Formula  Symmetry  Case  Method  Remark  Result  experiment
K2O4U  Cmmm, orthorhombic  -  MS-PBEl  -  formation enthalpy -2.55 eV per atom  K2O4U (I4/mmm): formation enthalpy = -1921 kJ/mol (298.15 K, National Bureau of Standards evaluation of thermochemical measurements)
Zr3Ti3Sn2Pb  P-62m  -  r2SCAN meta-GGA  -  ρ_calc 7.536 g/cc; mean NN distance 2.851 Å; cell length a 7.533 Å; unit cell dimension c 3.864 Å; Pb-site bond length averaged over the 9 nearest neighbours 2.859 Å  -
C10H7F2N3O  P-1, triclinic  P = 0.5 GPa  rVV10  doubtful  hole effective mass mh* harmonically averaged over directions 2.080 m0  -
AlO6RuSr2  Fm-3m, cubic  +2% equibiaxial strain in (001)  BLYP  not the ground state  net magnetization 0.25 Bohr magnetons per atom  -
Y4BiTe3  Fmmm  -  DFT-LDA  -  density of states within about 0.4 eV of the Fermi energy 0.530 states/eV per atom  -
As4MoNb2Ta  Pmm2, orthorhombic  -  DFT (PBEsol)  doubtful: the average over energy may be far from the value at the Fermi level itself, and can even change the other way  density of states within about 0.2 eV of the Fermi energy 0.377 states/eV per atom  -
RhIn2  Fm-3m  -  HSE06 hybrid DFT  -  density of states within about 0.4 eV of the Fermi energy 0.418 states/eV per atom  -
Au2GaPb2  Cmc21, orthorhombic  uniaxial [100] strain of -2.25%, laterally clamped  DFT (PBEsol)  -  density of states within about 0.2 eV of the Fermi energy 0.323 states/eV per atom; E_strained − E_unstrained 3.653 meV per atom; stress along the uniaxial loading direction (positive for tension) -2.066 GPa  -
AlAs6BGa4  P3m1, trigonal  lattice fixed to that of Ga4AlBP6  r2SCAN meta-GGA  -  compression modulus 130 GPa  -
LiPdV2  P4/mmm, tetragonal  -  HSE06 hybrid DFT  -  formation enthalpy 0.06 eV per atom  -
CaCuGe2Zn  I-4m2, tetragonal  -  optB88-vdW  -  density of states within about 0.2 eV of the Fermi energy 0.203 states/eV per atom  -
Pb4GeSe5  I4  -  r2SCAN meta-GGA  -  ρ_calc 7.566 g/cc; mean NN distance 2.874 Å; cell length a 9.613 Å; unit cell dimension c 6.158 Å; mean radius of the first coordination shell around the selenium site 3.035 Å  -
Au3Ta  Pm-3m, cubic  -  MS2  -  density of states within about 0.2 eV of the Fermi energy 1.688 states/eV per atom; ⟨vF⟩ 2.048 10⁵ m/s  -
CoCu6Ni  P-6m2, hexagonal  -  SCAN  doubtful: it includes the strain energy of another functional's geometry  formation enthalpy 0.05 eV per atom  -
Cs2AuBi  Cmcm  -  DFT-LDA  doubtful: it includes the strain energy of another functional's geometry  formation enthalpy -0.42 eV per atom  -
CS2  Pbcn, orthorhombic  -  MGGAC  -  calculated minimum direct band gap 3.778 eV  -
NiTe2  Pa-3, cubic  lattice fixed to that of PdTe2  DFT (PBEsol)  -  compression modulus 46 GPa  unstrained NiTe2 (P-3m1): bulk modulus = 53.3 GPa (synchrotron powder XRD at room temperature)
BaP2O4H4  Ccce  +1% uniaxial strain along [001], other dimensions held  r2SCAN+D4  -  CBM effective mass 0.72 m0  -
B2CoNi  Pmc21, orthorhombic  -  AM05  doubtful: the average over energy may be far from the value at the Fermi level itself, and can even change the other way  density of states within about 0.2 eV of the Fermi energy 0.589 states/eV per atom  -
BC5Cl2MnO5  Fdd2, orthorhombic  -  optB88-vdW  -  cell volume per atom 15.2 Å³ per atom  volume = 17.30 Å³/atom (173 K, diffraction)
CSe2  Pa-3, cubic  -  SevenNet-0 (machine-learned potential)  doubtful: it includes the strain energy of another functional's geometry  formation enthalpy 0.66 eV per atom  -
Mg2NSc6  Fm-3m, cubic  -  DFT (PBEsol)  -  min. optical phonon freq. at Γ (imag. as negative) 62.08 cm-1  -
Mg4O7Zn3  R-3m, rhombohedral  P = 8 GPa  LAK  -  CBM effective mass 0.39 m0  -
Co2F2Na2O3  C2, monoclinic  -  PBE+U  -  net magnetization 0.00 Bohr magnetons per atom  -